{"formula": "SrTiO3", "sg": "P21/m", "experiment": "SrTiO3 (cubic perovskite, Pm-3m): static permittivity = 345 (single crystal, THz time-domain spectroscopy)", "xc": "PBEsol", "low-frequency dielectric constant": 10.1}